First-principles data

We ran r2SCAN on In4AlPAs4 (Cm, #8) (biaxial ε_∥ = -2%, (010) plane) and found that its directionally averaged hole effective mass (harmonic mean) is 0.138 m0, its E_strain is 8.543 meV atom⁻¹ and its mean biaxial stress (tension positive) is -2.588 GPa. We ran PBE on ScGaO3 (R3c, #161) (-1% strain applied along the [0001] axis) (remark: doubtful) and found that its directionally averaged hole effective mass (harmonic mean) is 2.015 m0. We ran rVV10 on Sn3TiS5Se3 (P3m1, #156) and found that its directionally averaged hole effective mass (harmonic mean) is 0.211 m0. We ran PBE on matlockite-type BaFCl and found that its directionally averaged hole effective mass (harmonic mean) is 1.679 m0, its Voigt–Reuss–Hill shear modulus is 18.02 GPa, its modulus of elasticity (Hill average) is 47.14 GPa, its elastic stiffness coefficient c11 is 67.87 GPa and its elastic stiffness coefficient c12 is 22.58 GPa. Experimentally, it has a C11 of 71.9 GPa (sound velocities) and a C12 of 28.2 GPa (sound velocities). When ordered W0.5Mo0.5S2 (R3m, #160) (biaxial ε_∥ = +2.4%, (0001) plane) is calculated with LDA, the directionally averaged hole effective mass (harmonic mean) is 0.539 m0. When InAl2GaO6 (R3, #146) (biaxial ε_∥ = +2%, (0001) plane) is calculated with PBE (remark: doubtful), the directionally averaged hole effective mass (harmonic mean) is 1.879 m0. When spinel ZnIn2O4 (Fd-3m) is calculated with LDA (remark: doubtful), the directionally averaged hole effective mass (harmonic mean) is 1.803 m0. We ran r2SCAN on Mg2Cd2ZnHgTe6 (C2) (-0.5% biaxial strain in the (100) plane) and found that its directionally averaged hole effective mass (harmonic mean) is 0.267 m0, its E_strain is 0.223 meV atom⁻¹ and its mean biaxial stress (tension positive) is -0.216 GPa. When WMoO6 (Pmn21) (+2% biaxial strain in the (010) plane) is calculated with rev-vdW-DF2, the directionally averaged hole effective mass (harmonic mean) is 2.036 m0, the E_strain is 8.479 meV atom⁻¹ and the mean biaxial stress (tension positive) is 5.242 GPa. When ordered Sc0.8Ga0.2N (R-3m, #166) is calculated with SCAN, the directionally averaged hole effective mass (harmonic mean) is 0.642 m0. We ran r2SCAN on NaLaHf2O6 (P4/mmm, #123) (remark: doubtful) and found that its directionally averaged hole effective mass (harmonic mean) is 1.599 m0. When Sc2InGaO6 (R3) (+3% uniaxial strain along [1-100]) is calculated with AM05 (remark: doubtful), the directionally averaged hole effective mass (harmonic mean) is 1.899 m0.